{"compound": "monoclinic SnPbSeTe", "space_group": "P21/m", "system": "under biaxial strain of -2.4% in the (100) plane", "method": "DFT (PBEsol)", "lattice parameter along the a axis [Å]": 8.901, "length of lattice vector b [Å]": 4.268, "c-axis lattice parameter [Å]": 12.12, "mass density [g/cm3]": 7.680, "mean nearest-neighbor separation [Å]": 2.997, "smallest first-neighbour distance of tellurium [Å]": 3.098}
{"compound": "rhombohedral Sc3Ga3WO12", "space_group": "R3", "method": "optB86b-vdW", "remark": "doubtful", "CBM effective mass [mₑ]": 3.14}
{"compound": "Cd3S2Te", "space_group": "P3m1", "method": "hybrid DFT (HSE06)", "computed E_g [eV]": 0.70}
{"compound": "SnSi5C6", "space_group": "C2", "system": "+1.6% biaxial strain in the (100) plane", "method": "SevenNet-0 (machine-learned potential)", "elastic strain energy [meV/atom]": 7.715, "average of the two in-plane principal stresses (tension taken as positive) [GPa]": 6.711}
{"compound": "orthorhombic lanthanum yttrium oxide", "space_group": "Pnma", "method": "HSE03", "computed E_g [eV]": 6.08}
{"compound": "tetragonal Cs2NiO2", "space_group": "I4/mmm", "system": "under biaxial strain of -2.4% in the (001) plane", "method": "SevenNet-l3i5+D3(BJ) (machine-learned potential)", "elastic strain energy [meV/atom]": 3.997, "average of the two in-plane principal stresses (tension taken as positive) [GPa]": -1.024}
{"compound": "tetragonal Sr2PNbO6", "space_group": "P4/mmm", "method": "DFT (PBE)", "DOS near E_F (about ±0.2 eV) [states/eV per atom]": 0.093}
{"compound": "NaNbO3", "space_group": "R3m", "system": "+0.8% uniaxial strain along [0001]", "method": "MACE-MPA-0+D3(BJ) (machine-learned potential)", "atomic volume [Å^3/atom]": 12.9, "measured": "unstrained NaNbO3 (Pbcm): volume = 11.89 Å³/atom (diffraction)"}
{"compound": "In2SeS", "space_group": "R3m", "system": "+1.5% biaxial strain in the (0001) plane", "method": "PBE+D3(BJ)", "remark": "without LO-TO splitting", "highest-frequency Γ mode without LO–TO splitting [cm⁻¹]": 251}
{"compound": "Cu4Br3Cl", "space_group": "Pm-3m", "method": "GFN1-xTB (tight binding)", "VRH Poisson's ratio": 0.353, "polycrystalline P-wave velocity [km s⁻¹]": 4.197, "S-wave velocity of the polycrystalline material [km s⁻¹]": 2.000, "elastic Debye temperature θ_D [K]": 250.5}
{"compound": "tetragonal silicon carbide (SiC)", "space_group": "I-4m2", "system": "+2% biaxial (001) strain at constant perpendicular cell length", "method": "PBE+D3(BJ)-ATM", "computed E_g [eV]": 0.00, "measured": "unstrained SiC (phase not stated): band gap = 3.2 eV"}
{"compound": "α-cesium lead triiodide", "space_group": "Pm-3m", "method": "DFT (PBEsol)", "lattice parameter along the a axis [Å]": 6.264, "mass density [g/cm3]": 4.870, "mean nearest-neighbor separation [Å]": 3.391, "smallest first-neighbour distance of iodine [Å]": 3.132, "longest I–neighbour distance in the first coordination sphere [Å]": 3.132, "measured": "a = 6.289 Å (cubic perovskite)"}